Computed values

[rVV10] hafnium triselenide (HfSe3) (space group P2_1/m), Cu at the Hf position (CuHf), 1 in every 8 substituted: substitution energy = 4.8 eV
[PET-OMat-S (machine-learned potential)] Co5Ir (space group P-62m), (10-10) slab, 15.1 Å slab: surface energy = 2.5 J/m2
[LAK] AuCs2H5 (space group I4mm), Ba at the Cs position (BaCs), 1 in every 8 substituted (remark: doubtful): net spin moment of the cell = 0.416 μB, largest spin moment on one atom = 0.031 μB
[PBEsol+D3(BJ)] K2SCl6 (space group Fm-3m): hole mass (harmonic mean over directions) = 1.494 m_e
[LDA] InSeF (space group C2/m): lowest optical phonon at the zone centre (negative if imaginary) = 65.01 cm⁻¹
[TASK] chalcopyrite ZnGeAs2 (space group I-42d): calculated widest gap near the Fermi level = 1.078 eV, calculated gap between filled and empty levels = 1.078 eV [observed: band gap = 1.15 eV (chalcopyrite, 300 K)]
[MS-B86bl] Y2Pd3Ga4Al (space group P-4m2): density of states within about 0.4 eV of the Fermi level = 0.481 states/eV per atom
[mBEEF] BiSc2Ba3O9 (space group P-3m1), Sr at the Ba position (SrBa) (site 2 of 2), 1 in every 6 substituted: density of states within about 0.4 eV of the Fermi level = 0.614 states/eV per atom
[LDA] CrAsTe (space group Pca2_1): electron effective mass = 0.35 m_e
[PBEsol] Ti2Al (space group P-62m), (10-10) surface, 4.3 Å film: surface energy = 1.8 J/m2
[PBEsol] Zn2AlBa12 (space group I4/m): transverse speed of sound in a polycrystal = 1.372 km/s, elastic Debye temperature = 125.6 K
[PET-MAD-S 1.6 (machine-learned potential)] ordered ScP0.5As0.5 (space group R-3m), Sb at the P position (SbP), 1 in every 13 substituted: substitution energy = 1.6 eV
[r2SCAN] WZr2Si2 (space group P4/mbm), neutral Zr vacancy (VZr), periodic cell with 30 atoms: mean outward shift of the defect site's first shell of neighbours = -0.126 Å, largest shift of a host atom = 0.203 Å
[r2SCAN+D4] Ga2In2S3Se (space group R3m), neutral In vacancy (VIn) (site 2 of 2), periodic cell with 32 atoms (remark: doubtful: the moment doesn't fit the electron count, so bands are partly filled on this k-mesh): net spin moment of the cell = 0.895 μB, largest spin moment on one atom = 0.205 μB
[rev-vdW-DF2] Ni2Co3RuTa2 (space group Cmmm) (remark: doubtful: it includes the strain energy of another functional's geometry): energy of mixing from Ta2RuCo5 and Ta2RuNi5 in the Cmmm structure = 1.369 meV/atom
[PBEsol] tetragonal ZrOS (space group P4/nmm), neutral Zr vacancy, 24-atom cell, from the pure elements: formation energy = 10.4 eV
[HSE06] α-strontium carbodiimide: lattice constant a = 12.49 Å, lattice constant b = 3.975 Å, lattice constant c = 5.406 Å [observed: a = 12.41, b = 3.963, c = 5.389 Å (single crystal, single-crystal X-ray diffraction, on the paper's own axes)]
[PBEsol] tetragonal thallium monosulfide (space group I4/mcm), (101) slab, 7.7 Å slab: surface energy = 0.4 J/m2
[r2SCAN] PdZnIr2La2 (space group C2/m): density = 11.98 g/cm³, mean distance to the nearest neighbour = 2.735 Å, mean distance from Pd to its 6 nearest neighbours = 2.763 Å, mean distance from Zn to its 6 nearest neighbours = 2.627 Å
[r2SCAN] Al4IrCaSi2 (space group P4/mmm), Sr at the Ca position (SrCa), 1 in every 4 substituted: density of states within about 0.4 eV of the Fermi level = 0.206 states/eV per atom
[HSE06] LaAu2ZnGa (space group I-4m2), (100) surface, 8.6 Å film: work function = 3.7 eV
[r2SCAN] Pd5LaGe2 (space group C2/m): volume = 18 Å³/atom
[HISS] NbCo2 (space group Fd-3m), Au substituting for Nb, 1 in 8 (remark: doubtful: the cells may be in different spin or electronic states, so their differences needn't come from the stated change): density of states within about 0.4 eV of the Fermi level = 0.364 states/eV per atom, net spin moment of the cell = 34.53 μB
[MS-B86bl] AlPtSc (space group Pnma): density of states within about 0.4 eV of the Fermi level = 0.505 states/eV per atom
[r2SCAN+SOC] GaNiHf (space group P-62m), (10-10) slab, 17.6 Å slab (remark: doubtful: it includes the strain energy of another functional's geometry): surface energy = 2.4 J/m2
[LDA] MnC2O6 (space group R-3): largest spin moment on one atom = 2.687 μB
[optB88-vdW] Al7P3As3Sb (space group Imm2), neutral As vacancy (VAs) (site 3 of 3), periodic cell with 28 atoms (remark: doubtful): net spin moment of the cell = 0.488 μB, largest spin moment on one atom = 0.034 μB
[HSE06] SnPb4S3Se2 (space group Cm), (010) slab, 6.3 Å slab: electron affinity = 3.7 eV
[LDA] Sc2MgSe (space group R-3m), (11-20) slab, 3.6 Å slab (remark: doubtful: it includes the strain energy of another functional's geometry): surface energy = 1.1 J/m2
[PBEsol] AuPt2Hf (space group P4/mmm), (110) slab, 12.2 Å slab: calculated band gap = 0.0 eV
[r2SCAN] Au3Sn2Ge2 (space group C2/m): calculated band gap = 0.0 eV
[vdW-DF3-opt1] Al4NiPtRu2 (space group P4/mmm): density of states within about 0.2 eV of the Fermi level = 0.271 states/eV per atom